DFT results

Calculations on TaNb2N3 (Pmn21) (-0.8% biaxial strain in the (001) plane) with DFT-PBE yield a DOS within ~0.4 eV of EF of 0.107 states/eV per atom, a strain energy of 3.348 meV/atom and an average in-plane stress (tensile positive) of -5.884 GPa.
With SCAN, we obtain for Ti8Si5Ge3 (Pm) (+1% biaxial strain in the (001) plane) a DOS within ~0.4 eV of EF of 0.525 states/eV per atom.
With DFT-PBEsol, we obtain for tetragonal CuMnSb (I-4m2, no. 119) (+2% [001] uniaxial strain) a DOS within ~0.4 eV of EF of 0.404 states/eV per atom, a maximum atom-resolved spin moment of 3.847 μ_B, a strain energy of 1.401 meV/atom and a stress along the uniaxial loading direction (positive for tension) of 1.275 GPa. In experiments on unstrained CuMnSb (cubic half-Heusler, F-43m), the ordered moment is 3.9 μB (for Mn).
With DFT (LDA), we obtain for hexagonal Ti6AlSiC4 (P-6m2, no. 187) (under biaxial strain of +3% in the (0001) plane) a DOS within ~0.4 eV of EF of 0.317 states/eV per atom.
With DFT (r2SCAN), we obtain for β-Fe2PO5 (I41/amd) (-0.8% uniaxial strain along [001]) a DOS within ~0.4 eV of EF of 0.147 states/eV per atom, a maximum atom-resolved spin moment of 3.900 μ_B, a strain energy of 0.445 meV/atom and a stress along the uniaxial loading direction (positive for tension) of -1.271 GPa. Measurements on unstrained Fe2PO5 (Pnma) find an ordered moment of 4.22 μB (for Fe, the larger of two iron sites, at 12.1 K).
With TPSS, we obtain for orthorhombic ThReB4 (Cmmm, no. 65) (under biaxial strain of -1% in the (001) plane) a DOS within ~0.4 eV of EF of 0.249 states/eV per atom.
With DFT-PBE, we obtain for a free-standing 2D crystal of LiF2 (remark: doubtful) a DOS within ~0.4 eV of EF of 1.316 states/eV per atom.
With rSCAN, we obtain for hexagonal CaCd9Co2 (P6/mmm, no. 191) (remark: doubtful: the run may have ended in a false, metastable or unconverged electronic or spin state) a DOS within ~0.4 eV of EF of 0.621 states/eV per atom and a maximum atom-resolved spin moment of 0.000 μ_B.